Calculated properties

When Cs$_{3}$Mn$_{2}$CrF$_{12}$ (Amm2, #38) is calculated with DFT-r2SCAN, the net spin moment is 0.61 μB/atom.

When GaSi$_{2}$VO$_{8}$ (I-4m2, #119) is calculated with DFT (LDA), the volume per atom is 9.2 Å³/atom.

When GaVAs2I2 (Cm) is calculated with vdW-DF-cx, the volume per atom is 26.4 Å³/atom.

When GeSiC2 (R3m) is calculated with DFT (LDA), the calculated band gap is 1.40 eV.

We ran DFT-PBE on SiGe (Pmm2) (+3% biaxial strain in the (001) plane) (remark: doubtful) and found that its total energy per atom referenced to zero strain is 16.83 meV per atom.

When CsRbTiBr$_{3}$I$_{3}$ (C2, #5) is calculated with DFT-PBEsol, the volume per atom is 36.5 Å³/atom.

When Sn$_{2}$Ge$_{3}$Te$_{5}$ (C2/m, #12) (+1% (001) biaxial strain) is calculated with DFT-PBEsol, the lattice parameter a is 14.39 Å, the lattice parameter b is 4.319 Å, the c is 10.42 Å, the ρ is 6.436 g/cm3, the average nearest-neighbor distance is 2.987 Å and the minimum distance from Ge to its nearest neighbors is 2.950 Å.

We ran DFT-r2SCAN on Sr3Ti4V2O15 (P1) and found that its net spin moment is 0.08 μB/atom.

We ran DFT-PBEsol on K$_{4}$AsF (R-3m, #166) and found that its ρ is 2.322 g/cm3, its average nearest-neighbor distance is 2.878 Å, its lattice parameter a is 5.734 Å, its c is 18.86 Å and its mean first-shell distance ⟨R⟩ for the K site is 3.446 Å.

When K$_{6}$MnSe$_{4}$ (P6$_{3}$mc, #186) (antiferromagnetic order between adjacent (0001) planes) is calculated with DFT (LDA), the calculated minimum direct band gap is 1.146 eV.

We ran DFT-PBEsol on Ag$_{5}$In$_{3}$Sb$_{4}$ (Pmm2, #25) and found that its near-Fermi-level density of states (DOS, window half-width ≈ 0.4 eV) is 0.379 states/eV per atom.

When CuAu-ordered GaAlN$_{2}$ (+1.5% uniaxial deformation along [001]) is calculated with WC, the calculated band gap is 2.53 eV.

When Co$_{2}$Pt$_{3}$Si$_{10}$ (I4/mmm, #139) (under an applied pressure of 3 GPa) is calculated with DFT-PBEsol, the volume per atom is 14.2 Å³/atom.

We ran DFT (LDA) on MgHg$_{2}$N$_{2}$ (I4/mcm, #140) (remark: doubtful: it includes the strain energy of another functional's geometry) and found that its energy relative to the P-3m1 phase is 617.3 meV per atom.

We ran PET-MAD-S 1.6 (machine-learned potential) on A15 Mo$_{3}$Ga (Pm-3n, #223) (-2% (001) biaxial strain) and found that its total energy per atom referenced to zero strain is 16.32 meV per atom and its average in-plane stress (σ$_{xx}$ + σ$_{yy}$)/2 (tensile > 0) is -9.191 GPa.

We ran DFT-HSE06 on SnSi3Ge4 (Amm2) (-1.2% biaxial strain in the (010) plane) and found that its calculated minimum direct band gap is 0.481 eV.

When In2GaAlN4 (Pm) (+1.8% shear strain between [001] and [010]) is calculated with DFT-PBE, the calculated minimum direct band gap is 0.793 eV.

We ran MACE-MPA-0 (machine-learned potential) on cuprite Cu$_{2}$O (+2.4% (001) biaxial strain) and found that its volume per atom is 13.3 Å³/atom. When unstrained Cu2O (Pn-3m) is measured, the volume is 12.96 Å³/atom (diffraction).

When CdSiCSe (P3m1, #156) is calculated with DFT-PBEsol, the near-Fermi-level density of states (DOS, window half-width ≈ 0.2 eV) is 0.327 states/eV per atom and the ⟨v$_{F}$⟩ is 3.110 10⁵ m/s.

We ran rSCAN on Tl$_{3}$AsS$_{3}$ (R3m, #160) and found that its calculated band gap is 0.99 eV.

When MoAsF (P-6m2, #187) is calculated with MS2, the net spin moment is 0.00 μB/atom.

When Sn$_{2}$GeSi$_{7}$ (Imm2, #44) is calculated with DFT-PBEsol, the compression modulus is 77 GPa.

When a 2D sheet of GaS is calculated with HSE06@PBE, the ionization energy is 6.84 eV.

When Al$_{2}$AsSb (P3m1, #156) is calculated with HSEsol, the calculated minimum direct band gap is 0.918 eV.